Computed values

At the GGA-PBEsol level, LiBiS3 [R-3c, No. 167] (remark: without LO-TO splitting) shows a highest optical phonon frequency at Γ of 405 cm^-1.
At the rigid-ion Morse (force field) level, BaSrCaMgGe2O8 [P3m1, No. 156] shows a mean atomic volume of 14.0 Å3/atom.
According to r2SCAN meta-GGA, ZrTaNb2N4 [P-6m2] (-1.5% uniaxial strain along [0001]) has a mean atomic volume of 10.9 Å3/atom.
Measurements on unstrained MnPt3 (phase not stated) find an ordered moment of 3.6 μB (for Mn, 77 K, atomically ordered). At the r2SCAN meta-GGA level, MnPt3 [Pm-3m, No. 221] (keeping the MnCo3 lattice) shows a DOS near EF (about ±0.2 eV) of 0.544 states/eV per atom, a spin polarisation near the Fermi level of 39.30 % and a maximum site-projected spin moment of 3.229 μB.
When unstrained ZrO2 (P42/nmc) is measured, the volume is 11.16 Å³/atom (diffraction). According to MACE-MPA-0 (machine-learned potential), ZrO2 [P42/nmc] (+1% biaxial strain in the (001) plane) has a mean atomic volume of 11.9 Å3/atom.
At the r2SCAN meta-GGA level, rutile tungsten(IV) oxide [P42/mnm, No. 136] (remark: without LO-TO splitting) shows a highest optical phonon frequency at Γ of 732 cm^-1.
At the PET-MAD-S 1.6 (machine-learned potential) level, Sn3Si4Ge7 [R3m, No. 160] ((0001)-plane biaxial strain: -1.6%) shows a mean atomic volume of 23.9 Å3/atom.
At the HSE06@PBE level, Zn2SnSiO6 [R3, No. 146] ((0001)-plane biaxial strain: +1.2%) shows a theoretical E_gap of 3.99 eV.
At the GGA-PBE level, Cu2AlGaS4 [I-4, No. 82] ((001)-plane biaxial strain: -3%) (remark: without LO-TO splitting) shows a highest optical phonon frequency at Γ of 436 cm^-1.
According to GGA-PBEsol, HfTiSi2 [P21/m, No. 11] ((100)-plane biaxial strain: +3%) has a mean atomic volume of 16.5 Å3/atom.
At the GW (G0W0@PBE) level, GeSiO4 [Cmmm, No. 65] (-1.5% [100] uniaxial strain) shows a theoretical direct band gap of 5.654 eV.
According to GGA-PBE, BeHgZn2S4 [P3m1] has a heat of formation of -0.61 eV per atom.
At the GGA-PBEsol level, SnSiO4 [P2, No. 3] shows an electron band mass of 0.45 m_0.
According to r2SCAN meta-GGA, Ta2V3Mo3 [Pmm2, No. 25] has a DOS near EF (about ±0.2 eV) of 1.009 states/eV per atom.
According to HSE06@PBE, GeSi3O8 [C2/m] (-2.4% biaxial strain in the (001) plane, other dimensions held) has a theoretical E_gap of 6.73 eV.
According to MACE-MPA-0 (machine-learned potential), Ta2VSi6 [C222] has a mean atomic volume of 14.0 Å3/atom.
At the r2SCAN meta-GGA level, MgNi2Mn2O8 [Cmce] shows a maximum site-projected spin moment of 1.650 μB.
When Mg3P2 (Ia-3) is measured, the band gap is 1.6 eV (approximate value). At the GW (G0W0@PBE) level, trimagnesium diphosphide [P-3m1, No. 164] shows a theoretical E_gap of 1.86 eV.
According to MACE-MPA-0+D3(BJ) (machine-learned potential), BiIn2GaO6 [R3] has a heat of formation of -1.73 eV per atom.
At the GGA-PBEsol level, beta-divanadium nitride (-1% [11-20] uniaxial strain) shows a mean atomic volume of 10.2 Å3/atom.
At the MACE-MPA-0 (machine-learned potential) level, In5GaN6 [Cm] (+0.8% uniaxial strain along [001]) shows a strain energy of 0.423 meV per atom and a uniaxial stress σ (positive in tension) of 1.112 GPa.
According to GGA-PBEsol, BaSc2TiO6 [Imm2, No. 44] has a hole effective mass (harmonic mean over directions) of 1.612 m_0, a modulus of rigidity (Hill average) of 61.52 GPa, a Hill Young's modulus EH of 160.5 GPa, a Poisson's ratio (Voigt–Reuss–Hill average) of 0.305 and a speed of sound (longitudinal, polycrystalline) of 6.683 km/s.
According to GFN1-xTB (tight binding), SnSi3 [P3m1, No. 156] (remark: without LO-TO splitting) has a highest optical phonon frequency at Γ of 446 cm^-1.
At the r2SCAN meta-GGA level, Cd3Se2Te [P3m1, No. 156] ((0001)-plane biaxial strain: +1%) shows a theoretical E_gap of 0.59 eV.
According to GGA-PBEsol, ZrHf3O8 [Cm, No. 8] has a crystallographic density Dx of 7.527 g/cm^3, an average nearest-neighbor distance ⟨dNN⟩ of 2.050 Å, a cell parameter a of 11.24 Å, a unit-cell parameter b of 3.979 Å, a c-axis lattice parameter of 7.959 Å and a lattice parameter β (conventional cell) of 110.7 degrees.
According to GGA-PBE, VW2MoSe8 [P3m1, No. 156] (remark: doubtful: it includes the strain energy of another functional's geometry) has a heat of formation of -0.60 eV per atom.
At the GGA-PBEsol level, KPtS6I [P312] (-1.5% biaxial strain in the (10-10) plane) shows a mean atomic volume of 26.4 Å3/atom.
At the GGA-PBEsol level, GeSc2SeTe3 [Imm2, No. 44] shows a heat of formation of -0.89 eV per atom.
According to PBE+U, MnGaTaO5 [C2/c, No. 15] has a maximum site-projected spin moment of 4.650 μB.
At the PET-OMAD-S (machine-learned potential) level, Ge7Si [Amm2, No. 38] shows a wavenumber of the lowest-lying optical phonon at the Brillouin zone centre (negative if imaginary) of 57.45 cm^-1.
At the GGA-PBEsol level, barium monosilicide [Cmcm, No. 63] (remark: doubtful) shows a mean Fermi velocity ⟨vF⟩ of 2.885 10⁵ m/s.
According to GGA-PBE, GaPb3 [P63/mmc] (+1% biaxial strain in the (0001) plane) has a strain perpendicular to the (0001) plane of -0.692 %.